Computed values

Within r2SCAN + spin-orbit coupling, Li3NbO4 (C2/m) is found to have a r2SCAN gap with the coupling of 2.86 eV.
Within r2SCAN + spin-orbit coupling, Bi₃Mo₂O₁₂Y (#15) is found to have a r2SCAN gap with the coupling of 3.01 eV.
Within r2SCAN + spin-orbit coupling, BrCl₃MgTl₂ (#71) is found to have a r2SCAN gap with the coupling of 3.53 eV.
Within r2SCAN + spin-orbit coupling, AsBa₄ClTe₂ (#10) is found to have a r2SCAN gap with the coupling of 0.75 eV.
Within r2SCAN + spin-orbit coupling, Br₈MgRb₃Tl₃ (#166) is found to have a r2SCAN gap with the coupling of 3.53 eV.
C8H6BrN3O2 (P-1) was studied in r2SCAN + spin-orbit coupling, where its r2SCAN gap with the coupling equals 2.99 eV.
Within r2SCAN + spin-orbit coupling, BaBiF₇Zn (#14) is found to have a r2SCAN gap with the coupling of 4.85 eV.
InTe₃YZn (#63) was studied in r2SCAN + spin-orbit coupling, where its r2SCAN gap with the coupling equals 1.08 eV.
Within r2SCAN + spin-orbit coupling, Na₃PS₄ (#217) is found to have a r2SCAN gap with the coupling of 2.68 eV. When Na3PS4 (P-421c) is measured, the band gap is 4.05 eV (powder, UV-vis diffuse reflectance).
Within r2SCAN + spin-orbit coupling, Ba6Rh2AsI3 (C2/m) is found to have a r2SCAN gap with the coupling of 1.20 eV.
Within r2SCAN + spin-orbit coupling, lizardite-2H1 (H₄Mg₃O₉Si₂) is found to have a r2SCAN gap with the coupling of 5.08 eV.
CH₈N₄O₄S (#2) was studied in r2SCAN + spin-orbit coupling, where its r2SCAN gap with the coupling equals 5.84 eV.
Within r2SCAN + spin-orbit coupling, BaO₈TiV₂ (#12) is found to have a r2SCAN gap with the coupling of 2.77 eV.
C₇H₉AuN₄S₂ (#2) was studied in r2SCAN + spin-orbit coupling, where its r2SCAN gap with the coupling equals 2.65 eV.
stannite Cu2HgSiTe4 (I-42m) was studied in r2SCAN + spin-orbit coupling, where its r2SCAN gap with the coupling equals 0.15 eV.
Within r2SCAN + spin-orbit coupling, KLiSeF6 (P312) is found to have a r2SCAN gap with the coupling of 4.65 eV.
Cl₆LaMgRb (#163) was studied in r2SCAN + spin-orbit coupling, where its r2SCAN gap with the coupling equals 5.13 eV.
Within r2SCAN + spin-orbit coupling, SrO2 (Immm) is found to have a r2SCAN gap with the coupling of 2.70 eV.
Within r2SCAN + spin-orbit coupling, ThCu2P2 (P-3m1) is found to have a r2SCAN gap with the coupling of 0.21 eV.
Within r2SCAN + spin-orbit coupling, AgC₃N₃Rb₂S₃ (#14) is found to have a r2SCAN gap with the coupling of 3.53 eV.
BaF₅IPb₂ (#129) was studied in r2SCAN + spin-orbit coupling, where its r2SCAN gap with the coupling equals 2.95 eV.
AlCl₄Hg₂In (#8) was studied in r2SCAN + spin-orbit coupling, where its r2SCAN gap with the coupling equals 0.79 eV.
Within r2SCAN + spin-orbit coupling, CsKTeO3 (P-3m1) is found to have a r2SCAN gap with the coupling of 3.85 eV.
Cl₂Li (#2) was studied in r2SCAN + spin-orbit coupling, where its r2SCAN gap with the coupling equals 3.05 eV.
Within r2SCAN + spin-orbit coupling, C12H12F3NO3S (P1) is found to have a r2SCAN gap with the coupling of 4.23 eV.
Cl₆K₂Pt (#87) was studied in r2SCAN + spin-orbit coupling, where its r2SCAN gap with the coupling equals 1.86 eV.
Within r2SCAN + spin-orbit coupling, AgRbS (#194) is found to have a r2SCAN gap with the coupling of 0.78 eV.
Within r2SCAN + spin-orbit coupling, C₁₈H₁₆O₄ (#2) is found to have a r2SCAN gap with the coupling of 2.56 eV.
F₇SrV (#11) was studied in r2SCAN + spin-orbit coupling, where its r2SCAN gap with the coupling equals 2.66 eV.
Within r2SCAN + spin-orbit coupling, Bi₂PbS₂Se₂ (#166) is found to have a r2SCAN gap with the coupling of 0.10 eV.
Within r2SCAN + spin-orbit coupling, BiLaS₃ (#11) is found to have a r2SCAN gap with the coupling of 1.02 eV.
Within r2SCAN + spin-orbit coupling, AgSiP (R3m) is found to have a r2SCAN gap with the coupling of 1.04 eV.